First-principles data

1. Pb3O2Br2 (Pnma, #62): r²SCAN+rVV10 highest vibration at Γ, without the longitudinal shift 489 cm⁻¹, strongest Raman line between 120 and 400 cm⁻¹ 139 cm⁻¹, scattering efficiency of the strongest Raman line between 120 and 400 cm⁻¹ 459.3 10⁻⁹ per cm and steradian, share of the strongest Raman line between 120 and 400 cm⁻¹ in the spectrum's area 21 %, scattering efficiency of all the Raman lines between 120 and 400 cm⁻¹, longitudinal ones aside 620.2 10⁻⁹ per cm and steradian
2. CuPd3O4 (Cmmm, #65), temperature: 300: Boltzmann equation in the hybrid HSE06 (remark: without scattering by spins) mean lattice thermal conductivity in HSE06 at 300 K 86.1 W/(m K), lattice thermal conductivity in its worst direction at 300 K by the Boltzmann equation in HSE06 77.33 W/(m K), ratio of the best direction's lattice thermal conductivity to the worst's at 300 K by the Boltzmann equation in HSE06 1.29
3. NaBiNb4O4F16 (C2): r²SCANh electronic permittivity 2.61, lowest optical vibration at Γ 34 cm⁻¹, highest vibration at Γ, with the longitudinal shift 1009 cm⁻¹
4. GaAl3N4 (Pmn2_1, #31), wavelength: 193, thickness: 2000, diameter: 80, bias: 5, gap: HSE06, bands: semilocal: AMSET (on r²SCAN's bands) mobility of electrons in the photodiode 792.2 cm²/(V s), mobility of holes in the photodiode 55.2 cm²/(V s)
5. Ba3Al2Si3 (P-62m): vdW-DF3-opt2 energy of formation -0.37 eV per atom
6. Hf3Zr3Cu2Au (I4mm, #107): r2SCAN meta-GGA energy of formation -0.25 eV per atom
7. Mg2NiO3 (C2/m, #12): r²SCAN+U shear modulus 126 GPa, Young's modulus 307 GPa
8. ScAlO3 (R3c, #161): HSE06 hybrid DFT computed least direct gap 6.80 eV
9. HfTi3NbN5 (R3m, #160): r2SCAN meta-GGA energy of formation -1.75 eV per atom
10. PaMgCSb (P4/nmm, #129): r2SCAN meta-GGA volume 21.2 Å³ per atom
11. TbPdSn (Pnma, #62): r2SCAN meta-GGA (remark: 4f moments left out) net moment 0.00 μB per atom
12. Rb3NiO2(O2) (C2/m, #12): r²SCAN+U bulk modulus 33 GPa
13. WBO3 (C2/c, #15): r²SCAN+U (remark: without scattering by spins) lattice thermal conductivity along a at 300 K by the Boltzmann equation in r2SCAN+U 32.24 W/(m K), lattice thermal conductivity along b at 300 K by the Boltzmann equation in r2SCAN+U 26.53 W/(m K), lattice thermal conductivity along c at 300 K by the Boltzmann equation in r2SCAN+U 28.14 W/(m K), lattice thermal conductivity in its best direction at 300 K by the Boltzmann equation in r2SCAN+U 32.94 W/(m K), mean lattice thermal conductivity with one isotope of each element at 300 K by the Boltzmann equation in r2SCAN+U 29.62 W/(m K)
14. CrF2 (P4_2/mnm, #136): HSE06 hybrid DFT largest atomic moment 3.15 μB, magnetisation 0.00 T, lead of parallel spins over the best other order -9 meV per magnetic atom [experiment: CrF2 (monoclinic distorted rutile, P21/c): ordered moment = 3.6 μB (for Cr, neutron powder diffraction)]
15. NbCoGe (F-43m): r2SCAN meta-GGA computed band gap 1.34 eV
16. TiSe (P6_3mc, #186): HSE06 hybrid DFT largest atomic moment 1.51 μB, magnetisation 0.00 T, lead of parallel spins over the best other order -36 meV per magnetic atom
17. KHf2SbS6 (P-31m, #162): r²SCAN+rVV10 volume 27.4 Å³ per atom
18. MgCd2ZnO4 (Imma, #74): r2SCAN meta-GGA bulk modulus 161 GPa
19. AlTa3S6 (P6_322, #182): HSE06 hybrid DFT net moment 0.00 μB per atom
20. Cs2SnP2 (Ibam, #72): r2SCAN meta-GGA density 3.93 g/cm³, energy above competing phases 13 meV/atom, cohesive energy 2.79 eV/atom
21. Ti4ON4 (I4/m, #87): r2SCAN meta-GGA width of the hyperbolic range of photon energy 0.00 eV, chroma C* 21, lightness L* 52, redness a* 17, yellowness b* -12, least plasma energy over polarisations 3.16 eV
22. BaSrTi2O6 (R3m, #160): r²SCAN+rVV10 volume 12.3 Å³ per atom
23. AgCuZnAlSe4 (I-4, #82): r²SCAN+rVV10, for the best-conducting or the mean polarisation energy of the lowest plasmon for the best-conducting or the mean polarisation 1.51 eV
24. Cs3Fe4Co2As6 (Immm, #71): r2SCAN meta-GGA density 5.53 g/cm³, energy above competing phases 45 meV/atom, cohesive energy 3.52 eV/atom, states at Fermi level 0.33 per eV per atom